DFT results

| Formula | Symmetry | Case | Functional | Remark | Result | experiment |
|---|---|---|---|---|---|---|
| hexagonal Al2MnSi | #194 | gap: HSE06, wavelength: 365, period: 100, width: 30, height: 150 | an index that was given by hand | with an index that was given by hand | wire-grid extinction ratio at 365 nm 40.4 dB; wire-grid transmittance at 365 nm 63 %; film's refractive index n at 365 nm 3.29; film's extinction coefficient k at 365 nm 2.97 | - |
| tetragonal BeAg2SiTe4 | #82 | - | r²SCAN | - | density 5.64 g/cm³; energy above competing phases -1 meV/atom; cohesive energy 3.11 eV/atom | - |
| tetragonal HgLi2SiTe4 | #121 | - | AMSET without the carriers' screening of phonons (r2SCAN's bands fitted to HSE06's, with spin-orbit coupling) | - | share of polar phonons in the pure crystal's scattering of holes at 600 K 95 %; ratio of the best axis's peak power factor with holes at 600 K by AMSET to the worst axis's at that doping 1.1; peak power factor with holes at 600 K by AMSET along the best axis 7.4 μW/(cm K²); conductivity with 10¹⁹ holes per cm³ at 600 K by AMSET 14 S/cm; mobility with 10¹⁹ holes per cm³ at 600 K by AMSET 9 cm²/(V s) | - |
| orthorhombic Sn4Ag4Nd3 | #71 | - | r2SCAN, with independent particles | - | film's extinction coefficient k at 193 nm 1.91; film's refractive index n at 193 nm 1.13; thickness for an optical density of 3 at 193 nm 58 nm | - |
| orthorhombic InYBa2Se5 | #36 | - | r2SCAN+rVV10 | - | volume 29.7 Å³ per atom | volume 29.37 Å³/atom (153 K, diffraction) |
| Bi12GeO20 | I23 | (211) surface | r²SCAN | - | surface energy 0.59 J/m² | - |
| monoclinic V2ScO6 | #4 | - | r2SCAN+U | the magnetic order is undecided | net magnetic moment 0.11 μB per atom | - |
| tetragonal ZnLiRbS2 | #119 | - | r²SCAN | - | electronic permittivity by r2SCAN 4.13 | - |
| orthorhombic PtNi2Y6 | #71 | - | linear response in r2SCAN | - | electron-phonon coupling λ 0.49 | - |
| NdHBr2 | P63/mmc | - | r2SCAN+rVV10 | - | shear modulus 17 GPa; Young's modulus 43 GPa | - |
| hexagonal MoNbTe4 | #187 | - | r²SCAN | - | contrast of the reflectance between polarisations at 633 nm 4 points | - |
| orthorhombic Tl3RbO5 | #62 | - | r2SCANh | - | formation energy -0.91 eV per atom | - |
| tetragonal In2Ba4Te2Se5 | #127 | - | r2SCAN+rVV10 | - | bulk modulus 34 GPa | - |
| hexagonal Bi3In3Y10 | #189 | wavelength: 633, thickness: 10 | GGA-PBEsol | - | mean absorption of a small sphere in water from 400 to 700 nm 17.6 μm² per μm³; mean absorption of a small sphere in water from 700 to 1350 nm 5.3 μm² per μm³; mean ε2 of the transitions between bands from 800 to 2500 nm 26.7 | - |
| MgAl2GeN4 | Pmn21 | temperature: 300 | Boltzmann equation in r2SCAN | - | mean lattice thermal conductivity at 300 K by the Boltzmann equation in r2SCAN 89.87 W/(m K); lattice thermal conductivity in its worst direction at 300 K by the Boltzmann equation in r2SCAN 82.98 W/(m K); ratio of the best direction's lattice thermal conductivity to the worst's at 300 K by the Boltzmann equation in r2SCAN 1.13; mean width of the phonons, as a share of their frequency, at 300 K by the Boltzmann equation in r2SCAN 0.29 %; share of the lattice thermal conductivity that is tunnelling between modes at 300 K by the Boltzmann equation in r2SCAN 0.23 % | - |
| tetragonal Sn2HgMgP4 | #82 | - | r2SCAN+rVV10 | - | shear modulus 30 GPa; Young's modulus 79 GPa | - |
| trigonal BiCaNaF6 | #143 | - | r²SCAN | - | net magnetic moment 0.00 μB per atom | - |
| orthorhombic Cd3Te2Se | #44 | - | r2SCAN+rVV10 | - | density 5.73 g/cm³; energy above competing phases 8 meV/atom; cohesive energy 2.53 eV/atom | - |
| SrSnO2 | Pmmn | - | HSE | - | calculated least direct gap 1.89 eV | - |
| orthorhombic Y5SbSe4 | #71 | - | r2SCAN+rVV10 | - | density 5.90 g/cm³; energy above competing phases 11 meV/atom; cohesive energy 5.44 eV/atom; states at Fermi level 0.47 per eV per atom | - |
| tetragonal CaSr2BN3 | #123 | (210)-oriented surface | r²SCAN | - | surface energy 0.76 J/m² | - |
| rhombohedral SnIn4Se8 | #160 | (11-20)-oriented surface | r2SCAN+rVV10 | - | surface energy 0.44 J/m² | - |
| monoclinic Al3Ra3N5 | #15 | (001)-oriented surface | r²SCAN | may be polar | surface energy 0.87 J/m² | - |
| trigonal BiY3Se2 | #164 | - | a learned potential, harmonic, on a structure that the potential relaxed and DFT didn't | - | lowest optical phonon at Γ (negative if imaginary) by a learned potential 87 cm⁻¹; highest phonon at Γ without the LO shift by a learned potential 206 cm⁻¹; lowest phonon among the waves that double the cell (negative if imaginary) by a learned potential 45 cm⁻¹; most imaginary phonon (negative, or 0 if there is none) by a learned potential 0 cm⁻¹; top of the phonon spectrum by a learned potential 206 cm⁻¹; mean phonon frequency by a learned potential 130 cm⁻¹ | - |